First-principles data

Task: estimate the PBEsol result for monoclinic Ac2NTeI [C2/m, monoclinic].
Answer: volume 33.2 Å³/atom

Task: estimate the PBEsol result for rhombohedral AgNaF6 [R-3, rhombohedral].
Answer: volume 14.6 Å³/atom

Q: What does MACE-MPA-0 (machine-learned potential) give for tetragonal AlZrHf2 [P4/mmm, tetragonal]?
A: The volume is 20.6 Å³/atom.

Task: estimate the HSE06 result for hexagonal Nb2Zr3HfN6 [P-6m2, hexagonal].
Answer: volume 11.3 Å³/atom

Q: What does HSE06 give for orthorhombic ZnLaP [Cmcm, orthorhombic]?
A: The volume is 20.9 Å³/atom.

Q: What does LDA give for trigonal AlGaInN3 [P3m1, trigonal] (at 2.5 GPa)?
A: The volume is 11.9 Å³/atom.

Task: estimate the PBEsol result for monoclinic SnHgLi2SeTe3 [Cm, monoclinic] (+2.4% axial strain in the [010] direction).
Answer: volume 30.3 Å³/atom

Task: estimate the HSE12s result for LiAg2SbS4 [I-4].
Answer: volume 23.6 Å³/atom

Q: What does PBEsol give for orthorhombic AlGaPSb [P2221, orthorhombic]?
A: The volume is 24.3 Å³/atom.

Task: estimate the r2SCAN result for tetragonal PtBaN [P42/mmc, tetragonal].
Answer: volume 21.0 Å³/atom

Task: estimate the r2SCAN result for rhombohedral InScCs2Br6 [R-3, rhombohedral].
Answer: volume 38.2 Å³/atom

Task: estimate the r2SCAN result for hexagonal germanium carbide [P-6m2, hexagonal].
Answer: volume 12.1 Å³/atom

Task: estimate the LDA result for rhombohedral NbBiBa2O6 [R-3, rhombohedral].
Answer: volume 15.3 Å³/atom

Task: estimate the TM result for tetragonal Au2CuAsTe4 [I-42m, tetragonal].
Answer: volume 28.5 Å³/atom

Task: estimate the PET-OMAD-S (machine-learned potential) result for tetragonal Pd4Zr3As4 [I-42m, tetragonal].
Answer: volume 19.7 Å³/atom

Q: What does PBEsol give for Sr4PbTe4Se [Cm]?
A: The volume is 34.4 Å³/atom.

Task: estimate the HSE06 result for rhombohedral GaAl3Cr [R-3m, rhombohedral].
Answer: volume 17.7 Å³/atom

Q: What does PET-OMat-S (machine-learned potential) give for tetragonal FeTa5 [P4/mmm, tetragonal]?
A: The volume is 17.0 Å³/atom.

Task: estimate the PBEsol result for cubic indium(I) bromide [Fm-3m, cubic].
Answer: volume 34.1 Å³/atom
Experiment gives InBr (Cmcm) a volume of 32.67 Å³/atom (diffraction).

Task: estimate the r2SCAN result for tetragonal Al3GaN2Sb2 [P-4m2, tetragonal].
Answer: volume 18.4 Å³/atom

Task: estimate the SCAN result for cubic RhMnTiGe [F-43m, cubic].
Answer: volume 13.0 Å³/atom

Task: estimate the HISS result for Zr3N2 [R-3m].
Answer: volume 14.3 Å³/atom

Task: estimate the SevenNet-0 (machine-learned potential) result for monoclinic HgMgTe2 [Cm, monoclinic].
Answer: volume 35.7 Å³/atom

Q: What does SevenNet-0 (machine-learned potential) give for TiSiO4 [I-4] (+2% biaxial strain in the (001) plane)?
A: The volume is 21.1 Å³/atom.

Task: estimate the TM result for orthorhombic Al2GaPSb2 [Imm2, orthorhombic].
Answer: volume 25.6 Å³/atom

Task: estimate the PBEsol result for tetragonal aluminum arsenide [P42/mnm, tetragonal].
Answer: volume 24.1 Å³/atom
Experiment gives AlAs (F-43m) a volume of 22.67 Å³/atom (diffraction).

Q: What does LDA give for tetragonal LiKTe [P4/nmm, tetragonal]?
A: The volume is 27.4 Å³/atom.
Measurements on LiKTe (P4/nmm) find a volume of 30.12 Å³/atom (diffraction).

Task: estimate the vdW-DF3-opt2 result for triclinic AuZrCl6 [P-1, triclinic] (-3% biaxial strain parallel to (010)).
Answer: volume 24.1 Å³/atom

Task: estimate the rVV10 result for SnPb3F4Br4 [Cm] (-0.8% uniaxial strain along [010]).
Answer: volume 26.8 Å³/atom

Q: What does HSE06 give for hexagonal dinickel germanide [P63/mmc, hexagonal] (-1% biaxial strain parallel to (0001))?
A: The volume is 11.3 Å³/atom.

Q: What does PBEsol give for monoclinic Mg4CdS2Te3 [Cm, monoclinic]?
A: The volume is 28.8 Å³/atom.

Q: What does r2SCAN give for orthorhombic CSi3 [Pmmn, orthorhombic]?
A: The volume is 14.8 Å³/atom.